DFT results

PBEsol gives MgCdZnTe3 [Imm2, orthorhombic] (remark: without LO-TO splitting) a highest-frequency Γ mode without LO–TO splitting of 274 cm^-1.
PET-MAD-S 1.6 (machine-learned potential) gives Ta2Al3Sn [Fmmm] a formation energy from the elements of 0.04 eV per atom.
r²SCAN predicts that PtSnSeS2 [C2/m, monoclinic] (-2.25% (010) biaxial strain) has a calculated band gap of 1.31 eV.
r²SCAN gives Ti2Mo2C3 [C2/m, monoclinic] (+2.25% (001) biaxial strain) (remark: without LO-TO splitting) a highest-frequency Γ mode without LO–TO splitting of 718 cm^-1.
PBEsol gives KCa4Sb3 [P4/mmm, tetragonal] (remark: doubtful: the gap is so narrow that the bands may be crossed or inverted) a calculated band gap of 0.03 eV.
PBEsol predicts that HZO [C2/m, monoclinic] has a minimum optical phonon frequency ω_min at the Γ point (imaginary modes negative) of 69.66 cm^-1.
PBEsol gives Ti3O [R-3c] a mean atomic volume of 13.3 Å³ per atom. In experiments on Ti3O (P-31c), the volume is 13.72 Å³/atom (diffraction).
r²SCAN predicts that NbVC [I-42d] has a formation energy from the elements of -0.49 eV per atom.
r²SCAN predicts that Hg2Mg2Se3Te [P-4m2, tetragonal] (+0.8% (100) biaxial strain) has a mean atomic volume of 29.5 Å³ per atom.
r²SCAN gives RaCaSeTe [R3m, rhombohedral] a direction-averaged optical dielectric constant of 5.323, an orientationally averaged refractive index in the long-wavelength limit of 2.307 and a birefringence (n_e − n_o) of 0.027.
r²SCAN predicts that ZrPtSi [F-43m, cubic] has a formation energy from the elements of -1.15 eV per atom.
PBEsol gives aluminum niobate [Cmmm, orthorhombic] a mean atomic volume of 10.3 Å³ per atom.
PBEsol+DMFT gives nickel diselenide [P-3m1, trigonal] a largest lasting magnetic moment of any d shell in the paramagnetic regime of 0.070 μ_B, a maximum equal-time d-shell moment of 0.995 μ_B and a ratio of the quasiparticle effective mass to the band mass of 1.108.
HISS predicts that Au3VTe4 [P-43m] has an average electron effective mass of 1.08 m₀.
PBEsol predicts that zinc aluminum selenide [P-42m, tetragonal] (under uniaxial strain of +1.5% in the [110] direction, other dimensions fixed) (remark: without LO-TO splitting) has a highest-frequency Γ mode without LO–TO splitting of 397 cm^-1.
SevenNet-l3i5+D3(BJ) (machine-learned potential) gives 1T-platinum disulfide (+1.5% (10-10) biaxial strain) (remark: without LO-TO splitting) a highest-frequency Γ mode without LO–TO splitting of 297 cm^-1. When PtS2 (P-3m1) is measured, the highest zone-centre phonon is 343 cm⁻¹ (film, Raman).
r2SCAN+D3(BJ) gives InAlGa2TeSe3 [Cm] a mean atomic volume of 27.6 Å³ per atom.
HSEsol gives Sc4Zn3CdSn4 [Imm2, orthorhombic] a mean atomic volume of 19.9 Å³ per atom.
PBEsol gives PdNi [Pm-3m, cubic] a mean atomic volume of 12.6 Å³ per atom.
DSH predicts that Ba4MgS5 [R-3m, rhombohedral] (using the Ba4MgSe5 cell parameters) has a calculated minimum direct band gap of 3.890 eV.
MACE-MPA-0+D3(BJ) (machine-learned potential) predicts that Ga2Al3As3Sb2 [Imm2, orthorhombic] (-1.5% (001) biaxial strain) has a minimum optical phonon frequency ω_min at the Γ point (imaginary modes negative) of 51.43 cm^-1.
PET-MAD-S 1.6 (machine-learned potential) gives FrGaO2 [I-42d] a mean atomic volume of 18.8 Å³ per atom.
PET-MAD-S 1.6 (machine-learned potential) gives Li2AgSn [F-43m, cubic] a formation energy from the elements of -0.38 eV per atom.
r²SCAN predicts that LaSeO3H [P2_1/m, monoclinic] (using the LaSeO3F cell parameters) (remark: without LO-TO splitting) has a highest-frequency Γ mode without LO–TO splitting of 1086 cm^-1.